According to DFT-PBE, neutral antisite zirconium on the germanium sublattice in ordered Zr0.5Ti0.5GeSi (F222, orthorhombic) (36 atoms per supercell) has a mean outward shift of the defect site's first shell of neighbours of 0.051 Å and a largest shift of a host atom of 0.233 Å.
At the DFT-PBEsol level, the (100) surface of In2Ga3PAs4 (I-4m2) (4.1 Å film) shows an ionization energy of 5.09 eV.
According to DFT (LDA), the (110) surface of SnSiO4 (I41/amd) (7.0 Å film) has an electron affinity of 6.79 eV.
According to DFT (LDA), a (010)-oriented surface of Ti-Mo compound TiMo (Cmmm, orthorhombic) (9.2 Å slab) has a density of states within about 0.2 eV of the Fermi level of 1.120 states/eV per atom.
According to DFT (LDA), a (110) film of RuFe (about 8 Å thick, with Os for the outermost Ru) has a density of states within about 0.2 eV of the Fermi level of 1.298 states/eV per atom, a spin polarisation near the Fermi level of -17.93 % and a largest spin moment on one atom of 2.597 μB.
At the DFT-PBEsol level, the neutral silicon vacancy in sinoite (disilicon dinitride oxide) (30 atoms per supercell) (remark: doubtful) shows a largest spin moment on one atom of 0.613 μB.
At the DFT (r2SCAN) level, a (11-20) film of gallium aluminum arsenide Ga2AlAs3 (t_film ≈ 8 Å, surface ∥ parent {110}_cubic, outermost As → Sb) shows an ionization energy of 4.74 eV.
According to MEAM (force field), the Pd-Ni compound PdNi5 (C2/m, monoclinic) has a bulk modulus of 187 GPa.
According to DFT (LDA), gallium at the manganese position in rhodochrosite (manganese carbonate) (1 out of 8) (remark: doubtful: it includes the strain energy of another functional's geometry) has a substitution energy of 1.50 eV.
According to PBE+D3(BJ), a sheet of ordered Hf0.5Ti0.5AsBr (Pm, monoclinic) (1 layer thick) has a cleavage energy of 0.42 J/m².
According to MACE-MPA-0 (machine-learned potential), the potassium cadmium antimonide KCdSb (P4/nmm, tetragonal) has a volume of 33.2 Å³ per atom.
At the DFT-PBEsol level, the (10-10) surface of Hf2TiN3 (P-3m1) (5.4 Å film) shows a work function of 3.97 eV.
At the PET-MAD-S 1.6+D3(BJ) (machine-learned potential) level, a sheet of gallium(II) sulfide (GaS) (P-6m2, hexagonal) (1 layer thick) shows a cleavage energy of 0.30 J/m².
At the DFT-PBE level, silicon at the phosphorus position in strontium copper phosphide SrCuP (P63/mmc, hexagonal) (1 out of 8) shows a substitution energy of 1.41 eV.
At the DFT-PBEsol level, a sheet of As4Te3Se3 shows a mean distance to the nearest neighbour of 2.480 Å, a height between the outermost atoms of 3.098 Å, a lattice constant a of 4.203 Å, a lattice constant b of 12.46 Å, a mean distance from Se to its 2 nearest neighbours of 2.445 Å and a mean distance from Te to its 2 nearest neighbours of 2.652 Å.
At the PET-MAD-S 1.6 (machine-learned potential) level, Hf3CN2 (Immm, orthorhombic) shows a volume of 11.9 Å³ per atom.
According to DFT-PBE, the neutral tellurium vacancy in alpha-germanium telluride (32-atom host supercell, Te-rich regime) has a formation energy of 2.29 eV.
According to WC, the (001) surface of Pt (Fm-3m) (15.7 Å film) has a work function of 5.75 eV. Measurements on Pt (Fm-3m) find a work function of 5.22 eV (photoelectric).
At the DFT-PBEsol level, the Hf-Sn compound HfSn (P213, cubic) shows a calculated band gap of 0.00 eV.
According to DFT (LDA), 1T-platinum diselenide (P-3m1, trigonal) (+2.4% biaxial strain in the (0001) plane) has a density of states within about 0.4 eV of the Fermi level of 0.287 states/eV per atom.
At the PBEsol+U level, the (110) surface of rutile TiO2 (P42/mnm) (13.0 Å film) shows an electron affinity of 4.96 eV. As measured, TiO2 (rutile, P42/mnm) has an electron affinity of 4 eV (single crystal, vacuum-reduced n-type, derived using Au work function 4.9 eV, Au Schottky barrier height).
According to DFT (r2SCAN), body-centered cubic strontium has a volume of 55.7 Å³ per atom. Measurements on Sr (Fm-3m) find a volume of 56.32 Å³/atom (diffraction).
At the DFT (r2SCAN) level, a (10-11)-oriented surface of corundum-type indium sulfide (8.2 Å slab) (remark: doubtful: it includes the strain energy of another functional's geometry) shows a surface energy of 0.18 J/m².
According to GFN1-xTB (tight binding), ordered Sn0.5Ge0.25Si0.25 (P3m1, trigonal) has an elastic constant C44 of 15.81 GPa, a Poisson's ratio (Hill average) of 0.369 and a Vickers hardness (empirical estimate) of 2.434 GPa.